First-principles data

According to WC, monoclinic SrLuAl4Ge4 (space group P2/m) (+2.4% (001) biaxial strain, out-of-plane dimension fixed) has a density of states within about 0.2 eV of the Fermi level of 0.236 states/eV per atom.
According to MACE-MPA-0 (machine-learned potential), orthorhombic WMoN2 (space group Pmm2) has a shear modulus (Hill average) of 210.1 GPa and a Young's modulus (Hill average) of 543.6 GPa.
According to WC, hexagonal Ir2Si (space group P63/mmc) (pressurized to 10 GPa) has a density of states within about 0.2 eV of the Fermi level of 0.466 states/eV per atom.
At the PET-OMAD-S (machine-learned potential) level, GeSi2O6 (space group C2) (on the lattice of SnSi2O6) shows a shear modulus (Hill average) of 36.64 GPa and a Young's modulus (Hill average) of 74.57 GPa.
According to HSE06@PBE, SnGeSSe (space group Pm) (+2.25% shear strain between [010] and [100]) has a computed band gap of 0.95 eV.
At the PBE level, rhombohedral Mn3Co2O5 (space group R-3m) ((11-20) in-plane biaxial strain of -2.25%) shows a density of states within about 0.2 eV of the Fermi level of 0.793 states/eV per atom, a spin polarisation near the Fermi level of -13.97 %, a largest spin moment on one atom of 4.165 μB and an energy relative to the unstrained cell of 1.555 meV/atom.
At the revTPSS level, tetragonal BaAl2ZrO6 (space group I-42m) shows a hole mass (harmonic mean over directions) of 0.953 m_e.
At the PBEsol level, C15 Au2Na shows a density of states within about 0.2 eV of the Fermi level of 0.227 states/eV per atom.
According to LDA, luzonite-type In3GaAs4 (space group P-43m) has a volume of 26.1 Å³ per atom.
At the PBEsol level, a sheet of SbOBr shows a mean distance to the nearest neighbour of 2.462 Å, a height between the outermost atoms of 6.452 Å, a lattice constant a of 3.833 Å, a lattice constant b of 4.174 Å and a mean distance from the Sb site to its 4 nearest neighbours of 2.301 Å.
At the PBEsol level, InBN2 (space group P-4m2) shows a volume of 9.9 Å³ per atom.
At the LDA level, trigonal Pb2CdCl6 (space group P3m1) (remark: without LO-TO splitting) shows a top optical phonon of 224 cm⁻¹.
At the PBEsol level, tetragonal GeO2 (pressurized to 5 GPa) shows a shear modulus (Hill average) of 137.6 GPa, a Young's modulus (Hill average) of 350.2 GPa, an elastic constant C11 of 323.2 GPa, an elastic constant C12 of 208.3 GPa and an elastic constant C13 of 185.1 GPa. As measured, GeO2 (P42/mnm) at ambient pressure has a C12 of 188.2 GPa (single crystal, ultrasonics) and a C13 of 187.4 GPa (single crystal, ultrasonics). As measured, GeO2 (rutile structure, P42/mnm) at ambient pressure has a shear modulus of 150.8 GPa (298 K, isotropic average) and a C11 of 337.2 GPa (298 K). As measured, GeO2 (tetragonal, P42/mnm) at ambient pressure has a Young's modulus of 378 GPa (isotropic average).
According to PBE, tetragonal Ni3Os (space group I4/mmm) has a density of states within about 0.2 eV of the Fermi level of 1.374 states/eV per atom and a mean Fermi velocity of 2.188 10⁵ m/s.
According to PET-MAD-S 1.6+D3(BJ) (machine-learned potential), CdZn3S4 (space group P3m1) has an elastic constant C44 of 20.29 GPa.
At the PBE+D3(BJ) level, monoclinic MgZn3O4 (space group Cm) (chemically ordered, Cm) (remark: doubtful: it includes the strain energy of another functional's geometry) shows an energy relative to the Pm order with 38% unlike pairs of -0.544 meV/atom.